[r2SCAN] InPd₂As [P4/mmm]: mass density = 8.85 g cm⁻³, E_compound − E_competing phases = 318 meV/atom, E_coh = 3.55 eV atom⁻¹, density of states at the Fermi level = 0.59 per eV per atom
[r²SCAN+rVV10] Tl₂Na₂SI₂ [I4/mmm]: magnetic moment = 0.00 μB per atom
[r2SCAN] Pt₂KS₃ [R3̄m]: mass density = 6.27 g cm⁻³, E_compound − E_competing phases = -49 meV/atom, E_coh = 4.32 eV atom⁻¹ [lab value: Pt2KS3 (phase not stated): density 6.44 g/cm³ (288 K)]
[r2SCAN] TaNaO₃ [Im3̄]: mass density = 7.09 g cm⁻³, E_compound − E_competing phases = -54 meV/atom, E_coh = 6.41 eV atom⁻¹ [lab value: TaNaO3 (perovskite type, Pnma): density 7.119 g/cm³ (X-ray cell volume)]
[r2SCAN] NiNpB₄ [Cmmm]: mass density = 9.69 g cm⁻³, E_compound − E_competing phases = 52 meV/atom, E_coh = 6.13 eV atom⁻¹, density of states at the Fermi level = 0.38 per eV per atom
[a learned potential, on a structure that the potential relaxed and DFT didn't] CaLi₂C₂O₆ [P3̄]: MLIP-relaxed volume (no DFT relaxation) = 11.51 Å³ per atom, MLFF formation energy E_form of the MLFF-optimised structure without DFT re-optimisation = -2.249 eV atom⁻¹, MLIP energy above competing phases (MLIP-relaxed structure, no DFT relaxation) = 65 meV/atom
[r2SCAN] Co₄MnLu [P6/mmm]: mean atomic volume = 13.9 Å³ per atom
[r2SCAN] Na₇O₂Cl₃ [I4/mmm]: mass density = 2.20 g cm⁻³, E_compound − E_competing phases = 19 meV/atom, E_coh = 3.14 eV atom⁻¹
[HSE06] RbGeIO6 [P312]: mean atomic volume = 15.7 Å³ per atom
[r2SCAN] Ga₁₅Co₁₁Mn₆ [R3̄m]: heat of formation = -0.12 eV atom⁻¹
[r2SCAN] Bi3O3(OH)F2 [Cm], no spin: heat of formation = -1.60 eV atom⁻¹
[PBE] CrSi₂ [Fddd]: K0 = 196 GPa [lab value: CrSi2 (P6222): bulk modulus 172 GPa (single crystal)]
[r²SCAN+rVV10] Cd₄TlAsSe₄ [Imm2]: magnetic moment = 0.00 μB per atom
[DD-r²SCANH with spin-orbit coupling] K₂Po [Fm3̄m]: calculated band-gap energy = 2.67 eV
[an optimally tuned hybrid with spin-orbit coupling] Ag₅SbS₄ [Cmc2₁]: calculated band-gap energy = 1.60 eV [lab value: band gap 1.6 eV (stephanite)]
[HSE06] AgCu3I4 [P-43m]: calculated band-gap energy = 2.74 eV